According to optB88-vdW, IrTeI (P2$_1$/m, monoclinic) has a cell volume per atom of 28.4 A^3/atom. According to DFT (r2SCAN), Zr$_3$Sn (I4/mmm, tetragonal) has a cell volume per atom of 22.6 A^3/atom. In the lab, Zr3Sn (Pm-3n) shows a volume of 22.31 Å³/atom (diffraction). According to DFT (r2SCAN), SrBi7Te2 (R-3m) has a cell volume per atom of 35.3 A^3/atom. According to r²SCAN+D4, VO(OH)$_2$ (Amm2, orthorhombic) has a cell volume per atom of 8.3 A^3/atom. At the DFT (r2SCAN) level, KCaPd$_2$H$_4$ (P4/mmm, tetragonal) shows a cell volume per atom of 13.2 A^3/atom. According to DFT (r2SCAN), Sr2Y5As4 (P-3m1) has a cell volume per atom of 31.4 A^3/atom. At the r²SCAN+rVV10 level, TlMgCl3 (Pnma) shows a cell volume per atom of 24.1 A^3/atom. At the DFT (r2SCAN) level, BaTaS$_3$ (P6$_3$/mmc, hexagonal) shows a cell volume per atom of 23.7 A^3/atom. Experiment gives it a volume of 23.31 Å³/atom (diffraction).